Within vdW-DF-cx, bismuth(III) arsenate (BiAsO₄) (space group Cmcm) is found to have a calculated energy band gap of 3.48 eV.
Within r2SCAN+D4, averaged at 300 K, Ge2Cl (space group P-3m1) is found to have an avg. mh* of 0.47 m₀.
Tl₃NbSe₄ (space group I4̄3m) (temperature: 600, doping: 21) was studied in r2SCAN's bands with HSE06's correction to the gap (with spin-orbit coupling), where its calculated signed energy gap Eg including SOC (negative for overlapping bands) equals 2.36 eV.
LiRaBr₃ (space group R3̄c) was studied in HSE06, where its calculated smallest valence-to-conduction band separation at the same k-point equals 4.96 eV.
Within r2SCAN+rVV10, tetragonal thallium indium ditelluride is found to have a ρ of 7.27 g/cm^3, an energy above the lowest-energy combination of other phases of -82 meV per atom and an E_coh per atom of 2.98 eV/atom.
Within HSE06+D3, zirconium diselenide (ZrSe₂) (space group R3̄m) is found to have a calculated energy band gap of 0.60 eV. Experimentally, ZrSe2 (P-3m1) has a band gap of 1.2 eV.
Within r2SCAN+D4, AlGeTe3 (space group R-3) is found to have a minimum VB1–VB2 splitting over states near the VBM of 0.00 eV, a hole effective mass in the lightest direction of 0.34 m₀, a largest principal effective mass of holes of 1.73 m₀, a splitting between the top two valence bands at the VBM of 0.42 eV and an average in-plane hole effective mass of 0.34 m₀.
BiAsTeSe₂ (space group R3m) was studied in rev-vdW-DF2, where its ρ equals 6.84 g/cm^3 and its energy above the lowest-energy combination of other phases equals 4 meV per atom.
Within r2SCAN+rVV10, ZnBN (space group P6̄m2) is found to have a ρ of 4.22 g/cm^3, an energy above the lowest-energy combination of other phases of 110 meV per atom, an E_coh per atom of 5.09 eV/atom and an electronic DOS g(EF) of 0.11 per eV per atom.
Within r2SCAN+rVV10, TiPtGa (space group P6₃/mmc) is found to have a formation energy from the elements of -0.90 eV/atom.
Within PBEsol, MgPtGe (space group F4̄3m) (wavelength: 532, thickness: 10) is found to have a minimum principal-axis plasma energy ħω_p,min of 7.09 eV, an intermediate principal plasma energy normalized to the largest of 1, a reflectance R at λ = 532 nm of 65 %, a Q_LSP (−ε′/ε″) at 532 nm of 1.42, a L* of 86 and an a* (CIE 1976 L*a*b*) of -2.
Within r2SCAN+rVV10, CsHgBi (space group P4/nmm) is found to have a formation energy from the elements of -0.35 eV/atom.
Within r2SCAN, Lu₂NiBeB₈ (space group Amm2) is found to have a maximum local moment m_max of 0.55 Bohr magnetons, a saturation magnetic polarisation Js of 0.09 T, an abs((N_↑ − N_↓)/(N_↑ + N_↓)) at EF of 42 % and an energy of the lowest non-ferromagnetic order relative to the ferromagnetic state of 28 meV per magnetic atom.
LiScSi (space group P-62m) was studied in r2SCAN, where its cell volume per atom equals 17.1 Å^3/atom.
Within r2SCAN, Ba₂Sr₃Zn₇ (space group P6̄2m) (remark: the magnetic order is undecided) is found to have a maximum local moment m_max of 0.05 Bohr magnetons, a saturation magnetic polarisation Js of 0.02 T and an abs((N_↑ − N_↓)/(N_↑ + N_↓)) at EF of 27 %.
Na₂CuInF₆ (space group R3) was studied in the learned potential PET-MAD, at its own relaxed structure and not DFT's, where its MLIP equilibrium volume V0 equals 13.45 Å^3/atom, its MLFF formation energy at the MLFF-optimized geometry equals -2.549 eV/atom and its energy above the hull after geometry optimization with a machine-learning force field alone equals 60 meV per atom.
Within r2SCAN+rVV10, V₂Mo₂O₁₁ (space group C2) is found to have a ρ of 3.94 g/cm^3, an energy above the lowest-energy combination of other phases of 28 meV per atom and an E_coh per atom of 5.80 eV/atom.
Within r2SCAN, CdZnGe2O6 (space group Pbca) is found to have a DOS effective mass of electrons mde of 0.29 m₀, a minimum directional electron effective mass of 0.29 m₀, a m*e along the heaviest axis of 0.31 m₀, a vertical energy gap from the conduction band edge to the next band up of 0.90 eV, a density of states effective mass of holes mdh of 5.50 m₀ and a hole effective mass in the lightest direction of 1.88 m₀.
Within HSE06, BaAlGeH (space group P3m1) is found to have a cell volume per atom of 21.4 Å^3/atom. Experiment gives it a volume of 21.32 Å³/atom (300 K, diffraction).
ScNb2O2N3 (space group Cmcm) was studied in r2SCAN, where its formation energy from the elements equals -2.08 eV/atom.
LiYSe2 (space group P3m1) was studied in r2SCAN+rVV10, where its cell volume per atom equals 23.1 Å^3/atom.
CsRhAs (space group P4/nmm) was studied in r2SCAN+rVV10, where its ρ equals 5.20 g/cm^3 and its E_coh per atom equals 3.83 eV/atom.
Within r2SCAN, MgZrCl₆ (space group Fm3̄m) is found to have a formation energy from the elements of -2.02 eV/atom.
Within r2SCAN, from the optical spectrum, CaMgPb₂ (space group Fm3̄m) is found to have an ωp,intra of 7.99 eV.